Task: estimate the r²SCAN result for BaCo$_{2}$P$_{2}$ in I4/mmm, No. 139 (remark: metallic, and in good metals electrons carry most of the heat).
Answer: bulk modulus divided by modulus of rigidity 1.65, compressional wave velocity 5.24 km s⁻¹, v$_{t}$ 3.03 km s⁻¹, average sound speed v$_{avg}$ 3.36 km s⁻¹, θ$_{Debye}$ 383 K and minimum lattice thermal conductivity 0.92 W/(m K)
In experiments on it, the Debye temperature is 359 K (ThCr2Si2-type tetragonal, ceramic, calorimetric, relaxation calorimetry).

Task: estimate the r²SCAN result for MnCo3Zn in Cmcm (remark: metallic, and in good metals electrons carry most of the heat).
Answer: bulk modulus divided by modulus of rigidity 2.00, compressional wave velocity 5.62 km s⁻¹, v$_{t}$ 3.08 km s⁻¹, average sound speed v$_{avg}$ 3.43 km s⁻¹, θ$_{Debye}$ 450 K and minimum lattice thermal conductivity 1.3 W/(m K)